Simulation summary

V2NiRh [Cmcm], +3% uniaxial strain along [100], other dimensions held; MACE-MPA-0 (machine-learned potential); strain energy Es: 7.578 meV per atom; σ_uniaxial (tensile > 0): 6.058 GPa
Sr2PtAl [R3m]; DFT-PBEsol; V/N: 32.8 Å³ per atom
FeSi-type cobalt monogermanide, -3.6% biaxial strain in the (001) plane, other dimensions held; sX-LDA; theoretical energy gap: 0.00 eV; vs measured: unstrained CoGe (P213): band gap = 0 eV (metallic, no gap)
Ag7Cd [Fm-3m]; DFT (r2SCAN); formation enthalpy: -0.03 eV per atom
Au3AsS4 [I-42m]; DFT (r2SCAN); mass density: 7.461 g cm⁻³; mean nearest-neighbour distance: 2.347 Å; lattice parameter along the a axis: 5.607 Å; c-axis lattice parameter: 11.24 Å; avg. NN distance at the Au site (4 neighbors): 2.492 Å
VMo3 [Fm-3m], at 5 GPa; DFT (r2SCAN); DOS within ~0.2 eV of EF: 0.501 states/eV per atom; mean Fermi speed: 6.829 10⁵ m/s
Nb5WCo4 [P4/mmm]; vdW-DF; DOS within ~0.2 eV of EF: 1.242 states/eV per atom
C6F4S4 [P21/c]; DD-r²SCANH; theoretical energy gap: 3.01 eV